La2NiSb in Pnma, +2% [001] uniaxial strain by DFT-HSE06 -> density of states within about 0.4 eV of the Fermi level 0.628 states/eV per atom, energy relative to the unstrained cell 1.658 meV/atom, uniaxial stress, positive in tension 0.955 GPa
kyanite (Al2SiO5) in P-1, +3% uniaxial strain along [010] by DFT-PBEsol -> volume 9.4 Å³ per atom; vs observed: unstrained Al2SiO5 (P-1): volume = 9.17 Å³/atom (298 K, diffraction)
CrZn in P4/nmm by DFT-HSE06 -> volume 12.8 Å³ per atom
Ga2Al3BN6 in R3 by DFT-PBEsol -> volume 9.9 Å³ per atom
PtSSe in P3m1, under 3 GPa pressure by optB88-vdW -> density of states within about 0.4 eV of the Fermi level 0.243 states/eV per atom
SrRuAs in P4/nmm by rVV10 -> bulk modulus 33 GPa
Nb4W5 in P-3m1 by MS-B86bl -> density of states within about 0.2 eV of the Fermi level 0.524 states/eV per atom
Mn3Si in Pm-3n by DFT-HSE06 (remark: doubtful) -> bulk modulus 66 GPa
Mo2Re2S7Te in Pm by vdW-DF3-opt1 (remark: doubtful: it includes the strain energy of another functional's geometry) -> formation energy -0.67 eV per atom
CsRbIn2Br4 in C2, ordered C2 structure with 67% unlike-atom pairs by HSEsol -> calculated band gap 2.77 eV
PtAg in R-3m, +1% biaxial strain in the (0001) plane by rSCAN -> density of states within about 0.2 eV of the Fermi level 0.663 states/eV per atom, mean Fermi velocity 5.431 10⁵ m/s
HgPbSe in P3m1, on the lattice of HgSnSe by DFT-HSE06 -> density of states within about 0.2 eV of the Fermi level 0.138 states/eV per atom
TbAgS2 in R-3m by DFT-PBEsol -> density of states within about 0.2 eV of the Fermi level 1.958 states/eV per atom, mean Fermi velocity 0.331 10⁵ m/s, spin polarisation near the Fermi level -100 %, largest spin moment on one atom 5.733 μB
CB4Cl6O in R3m by PET-OMat-S+D3(BJ) (machine-learned potential) -> volume 21.9 Å³ per atom; vs observed: volume = 22.69 Å³/atom (292 K, diffraction)
SrNbF6 in Fm-3m by DFT-r2SCAN -> lattice constant a 8.787 Å, density 2.883 g/cm³, mean distance to the nearest neighbour 2.035 Å
PuSi in Pm-3m by DFT (LDA) -> density of states within about 0.2 eV of the Fermi level 2.619 states/eV per atom, mean Fermi velocity 1.724 10⁵ m/s, spin polarisation near the Fermi level 74.48 %, largest spin moment on one atom 4.957 μB
Ti2Si2O7 in C2/m, +2.25% uniaxial strain along [010] by DFT (LDA) -> calculated band gap 0.00 eV
rock-salt GaTe, +0.75% [001] uniaxial strain by rSCAN -> volume 25.1 Å³ per atom; vs observed: unstrained GaTe (C2/m): volume = 29.94 Å³/atom (diffraction)
LiMgPdPb in F-43m by DFT-r2SCAN -> volume 18.0 Å³ per atom
FeCo4Pd in P6/mmm by DFT-PBEsol -> bulk modulus 218 GPa
Fe3B2 in P4/mbm by PET-OMat-S (machine-learned potential) -> volume 8.7 Å³ per atom
BaB2F8 in P-3m1, in the SrB2F8 lattice by DFT (LDA) -> calculated smallest direct gap 7.988 eV
Pt2Se3 in R-3m by rVV10 -> density of states within about 0.2 eV of the Fermi level 0.546 states/eV per atom, shear modulus (Hill average) 27.56 GPa, Young's modulus (Hill average) 73.16 GPa, elastic constant C11 123.4 GPa, elastic constant C12 67.29 GPa, elastic constant C13 50.75 GPa
Ru6In5Sn in Cmmm by SG4 -> volume 16.2 Å³ per atom
Mo2O2ICl7 in P1, (100) biaxial strain, ε = +1.5% by DFT-HSE06 -> calculated band gap 1.30 eV
AgH2OCl in Pmma by DFT-r2SCAN -> shear modulus (Hill average) 5.18 GPa, Young's modulus (Hill average) 14.77 GPa, Poisson's ratio (Hill average) 0.424, longitudinal speed of sound in a polycrystal 3.196 km/s, transverse speed of sound in a polycrystal 1.157 km/s
IrB2 in Pmmn by DFT (LDA) -> density of states within about 0.2 eV of the Fermi level 0.271 states/eV per atom
Mg3Cd2BeSe6 in P3m1 by PET-OMat-S (machine-learned potential) (remark: without LO-TO splitting) -> highest zone-center phonon 506 cm⁻¹
UCuSn in P6_3/mmc by DFT-HSE06 -> magnetic moment 0.94 μB per atom
Ba2AlNbO6 in Fm-3m, (111) biaxial strain, ε = -1% by DFT-r2SCAN (remark: doubtful: the result may have an error that comes from the set-up or the analysis) -> electron effective mass 1.04 electron masses
InSe2 in P-3m1 by DFT-HSE06 -> density of states within about 0.2 eV of the Fermi level 0.514 states/eV per atom, mean Fermi velocity 6.994 10⁵ m/s
cubic perovskite TlNiF3, (110) biaxial strain, ε = -2% by DFT-HSE06 (remark: doubtful: the result may have an error that comes from the set-up or the analysis) -> largest spin moment on one atom 1.792 μB